Computed values

[LDA] α-ScHO₂ (Pnma), neutral Sc vacancy (V(Sc)), pure-element reservoirs, 32-atom supercell (remark: doubtful: it includes the strain energy of another functional's geometry): formation energy = 14.50 eV
[PBE+D3(BJ)] SnGeS₂Se₂ (Pm) (remark: doubtful: the gap is so narrow that the bands may be inverted): mean electron effective mass = 0.41 m_e
[PBE] TiO₂-II (0 0 1) (Pbcn), 7.4-Å-thick slab: ionization energy = 6.63 eV; vs expt.: TiO2 (P42/mnm): ionisation energy = 7.36 eV (single crystal, (001) face, photoelectron spectroscopy)
[PBEsol] TiGe2O6 (C2), (001) surface, 11.6 Å film: ionization energy = 8.34 eV
[PBE] NaYO2 (R-3m), (11-20) surface, 5.1 Å film: calculated band gap = 1.88 eV
[PBE] SrZnNF (P4/nmm), (100) surface, 5.5 Å film: ionization energy = 3.46 eV
[PBE+D3(BJ)] berndtite (SnS₂) (P3̄m1), 2D sheet, 2-layer stack: cleavage energy = 0.34 J/m2
[WC] SrGa2H2 (P-3m1), (11-20) surface, 6.7 Å film (remark: doubtful): density of states within about 0.2 eV of the Fermi level = 0.502 states/eV per atom
[PBEsol] hexagonal antiperovskite NaBa₃N: formation energy = -0.36 eV/atom
[PBE+U] ordered Hf₀.₅Ti₀.₅O₂ (0 1 0) (P2₁2₁2), 7.6-Å-thick slab (remark: doubtful: it includes the strain energy of another functional's geometry): surface energy = 1.40 J/m2
[vdW-DF-C09] L1₁-ordered PtCu: density of states within about 0.2 eV of the Fermi level = 0.427 states/eV per atom, mean Fermi velocity = 7.462 10⁵ m/s
[HSE06@PBE] gamma-Si₃N₄: calculated band gap = 4.75 eV; vs expt.: band gap = 4.85 eV (powder, soft X-ray emission and absorption)
[LDA] PtSeTe (112̄0) (P3m1), 9.8-Å-thick slab: calculated band gap = 0.00 eV
[MS2] BaSn (0 0 1) (Cmcm), 14.2-Å-thick slab: work function = 3.00 eV
[GFN1-xTB (tight binding)] W₂Mo₂S₅Se₃ (P3m1), Cl replacing S (Cl(S)) (site 4 of 5), 1/15 substitution (remark: doubtful: it relaxed to a cell whose proportions differ from the given one's by over 8%): calculated widest gap near the Fermi level = 0.987 eV, calculated gap between filled and empty levels = 0.000 eV
[PBE] NaLi2S3 (Amm2): calculated band gap = 0.24 eV
[vdW-DF-C09] FeVS₂Te₂ (Cm): density of states within about 0.2 eV of the Fermi level = 0.519 states/eV per atom, spin polarisation near the Fermi level = -3.92 %, largest spin moment on one atom = 1.089 μB
[CHGNet 0.3.0 (machine-learned potential)] sinoite (Si₂N₂O), (1 1 0) face, 14.1-Å-thick slab: surface energy = 1.57 J/m2
[r²SCAN] CuIn₂Al₃O₈ (P1): largest spin moment on one atom = 0.074 μB
[r2SCAN+D3(BJ)] WS₃ (P4/ncc), 2D sheet, 2-layer stack: ionization energy = 5.97 eV
[WC] CoNi2Si3Ge3 (Imm2): density of states within about 0.4 eV of the Fermi level = 0.286 states/eV per atom
[PBEsol] In₂Hf₂O₇ (C2/m): calculated band gap = 2.61 eV
[PBEsol] elpasolite Cs₂AgInCl₆ (remark: doubtful): static dielectric constant = 9.9
[PBEsol] Sn2Si3Ge5 (I-4m2): lattice constant a = 4.072 Å, lattice constant c = 28.99 Å
[r2SCAN+D4] InGaO₃ (R3̄), F replacing O (F(O)), 1/24 substitution: calculated widest gap near the Fermi level = 1.835 eV, calculated gap between filled and empty levels = 0.000 eV; vs expt.: undoped InGaO3 (β-Ga2O3 type, C2/m): band gap = 3.3 eV (approximate)
[PBEsol] CsRbCu₂O₄ (0 1 0) (Amm2), 12.7-Å-thick slab: electron affinity = 3.28 eV
[HSE06@PBE] PbSnSSe (R3m) (remark: doubtful: the step to a band edge, which was taken from another method's bands, may not hold here): calculated band gap = 0.00 eV
[rev-vdW-DF2] Ge₂PBr (Pmn2₁): hole mass (harmonic mean over directions) = 0.425 m_e
[r²SCAN] W₆MoN₇ (P6̄m2), Cl replacing N (Cl(N)) (site 2 of 4), 4.76% Cl-doped: lattice constant a = 2.870 Å, lattice constant c = 20.56 Å, mean distance from the doped site to its 6 nearest neighbours = 2.493 Å, change in volume per atom = 2.964 %
[PBEsol] Ruddlesden–Popper Sr3Ti2O7 (I4/mmm), Ta substituting for Ti, 1 in 4: lattice constant a = 3.931 Å, mean distance from the doped site to its 6 nearest neighbours = 1.979 Å, change in volume per atom = 2.416 %
[SCAN] NaZnF3 (Pm-3m) (remark: doubtful): hole mass (harmonic mean over directions) = 1.103 m_e
[PBEsol] MgGeFe4O8 (F-43m), neutral O vacancy (next to 3 Fe and 1 Mg), 28-atom cell, from the pure elements: formation energy = 3.41 eV